{"formula": "monoclinic N3 Ta1 Yb2", "sg": "C2/c", "xc": "r2SCAN", "mean atomic volume [Å^3/atom]": 14.9}
{"formula": "triclinic O32 Po1 Sr16 Zr7", "sg": "P-1", "xc": "r²SCAN0", "mean atomic volume [Å^3/atom]": 15.4}
{"formula": "NaLiCdGeS4", "sg": "Pc", "xc": "HSE06+D3", "mean atomic volume [Å^3/atom]": 22.1}
{"formula": "tetragonal La1 N2 Ti1", "sg": "P4/nmm", "xc": "r2SCAN", "mean atomic volume [Å^3/atom]": 14.4}
{"formula": "hexagonal Cu1 O2 P1 Y2", "sg": "P63/mmc", "xc": "r2SCAN", "mean atomic volume [Å^3/atom]": 15.3}
{"formula": "Cu5TeS3", "sg": "Pnma", "xc": "r2SCAN", "mean atomic volume [Å^3/atom]": 17.7}
{"formula": "hexagonal As1 K1 S2 Sc2", "sg": "P63/mmc", "xc": "r²SCAN+rVV10", "mean atomic volume [Å^3/atom]": 22.0}
{"formula": "hexagonal Bi2 S1 Te2", "sg": "P63mc", "xc": "rev-vdW-DF2", "mean atomic volume [Å^3/atom]": 31.9, "measured": "Bi2 S1 Te2 (R-3m): volume = 32.48 Å³/atom (diffraction)"}
{"formula": "monoclinic Mo2 O8 Rb3", "sg": "C2/c", "xc": "r²SCAN+U", "mean atomic volume [Å^3/atom]": 19.6}
{"formula": "triclinic O26 W6 Y5", "sg": "P-1", "xc": "r²SCAN+U", "mean atomic volume [Å^3/atom]": 14.4}
{"formula": "tetragonal B1 Cu2 Ga1 Te4", "sg": "I-42m", "xc": "r²SCAN+rVV10", "mean atomic volume [Å^3/atom]": 24.1}
{"formula": "La2MnHfO6", "sg": "P21/c", "xc": "r²SCAN+U", "mean atomic volume [Å^3/atom]": 13.7}
{"formula": "trigonal Al1 O4 V1", "sg": "P3121", "xc": "r²SCAN+U", "mean atomic volume [Å^3/atom]": 15.5}
{"formula": "hexagonal ordered Sr0.8Ca0.2O", "sg": "P63/mmc", "xc": "r2SCAN", "mean atomic volume [Å^3/atom]": 16.5}
{"formula": "monoclinic Al1 Cl5 Cs2 Cu1 F1", "sg": "P21/m", "xc": "HSE06", "mean atomic volume [Å^3/atom]": 38.9}
{"formula": "monoclinic As2 O4 Zn1", "sg": "P21/c", "xc": "r2SCAN", "mean atomic volume [Å^3/atom]": 14.6, "measured": "volume = 14.33 Å³/atom (diffraction)"}